Computed values

SnGeSe2 (Pmc21), sheet, 2 layers by rSCAN (remark: doubtful) -> electron affinity 4.08 eV
W2MoS3Se3, sheet by LDA (remark: doubtful) -> electron affinity 4.00 eV
2H-WTe2, sheet, 2 ML by HSE06@PBE -> electron affinity 3.34 eV
PbSnSTe (R3m, no. 160), (11-20) slab, 4.3 Å thick film by PBE -> electron affinity 3.34 eV
Hf2TiSe6 (C2/m, no. 12), sheet, 1L by r2SCAN -> electron affinity 5.34 eV
ScAl2N3 (P-3m1, no. 164), (10-10) slab, 9.1 Å thick film by PBE -> electron affinity 2.82 eV
Cd2ZnSTe2 (P3m1, no. 156), (11-20) slab, 4.3 Å thick film by HSE06@PBE -> electron affinity 3.11 eV
cubic SrCl2, (111) slab, 16.0 Å thick film by PBE -> electron affinity 2.28 eV
TeI, sheet by PBE+D3 -> electron affinity 4.57 eV
HfZrO4 (Pmmn), (100) surface, 3.6 Å film by PBE -> electron affinity 2.56 eV
Al3PN2 (Cmc2_1, no. 36), (110) slab, 10.1 Å thick film by HSE06 -> electron affinity 3.04 eV
ordered Mg0.5Zn0.5Te (R3m, no. 160), (11-20) slab, 11.0 Å thick film by PBEsol -> electron affinity 3.54 eV
rutile GeO2 (P42/mnm), (110) surface, 6.3 Å film by PBEsol -> electron affinity 6.34 eV
zinc-blende CdSe (F-43m), (110) surface, 6.6 Å film by LDA -> electron affinity 4.15 eV [lab value: CdSe (wurtzite, P63mc): electron affinity 4.95 eV (300 K)]
zinc blende InN, (110) slab, 5.3 Å thick film by r2SCAN -> electron affinity 4.52 eV [lab value: InN (P63mc): electron affinity 5.8 eV (approximate value)]
hexagonal Lu2O3, (0001) slab, 5.7 Å thick film by WC -> electron affinity 3.05 eV [lab value: Lu2O3 (Ia-3): electron affinity 2 eV]
ε-InSe, sheet, 2 ML by PBE+D3(BJ) -> electron affinity 4.61 eV [lab value: InSe (layered, R3m): electron affinity 4.45 eV (few layers)]
GeBiSbTe4 (P2_1/m, no. 11), sheet, 1L by LDA -> electron affinity 4.33 eV
2H-SnS2 (P-3m1), sheet, 2 layers by PBE+D3(BJ) -> electron affinity 5.20 eV [lab value: SnS2 (P-3m1): electron affinity 4.16 eV (single crystal, 300 K, slight surface contamination, possible band bending, XPS and IPES)]
antifluorite K2Te, (111) slab, 9.5 Å thick film by r2SCAN -> electron affinity 1.09 eV
In2O3 (Pbcn, no. 60), (010) slab, 5.5 Å thick film by PBEsol -> electron affinity 5.67 eV [lab value: In2O3 (Ia-3): electron affinity 4.5 eV]
PtS2, sheet by rSCAN -> electron affinity 4.64 eV
zinc blende GaN, (110) slab, 11.1 Å thick film by PBEsol+D3 -> electron affinity 4.09 eV [lab value: GaN (P63mc): electron affinity 4.1 eV]
orthorhombic Bi2Se3 (Pnma), (001) surface, 11.4 Å film by vdW-DF2 -> electron affinity 4.40 eV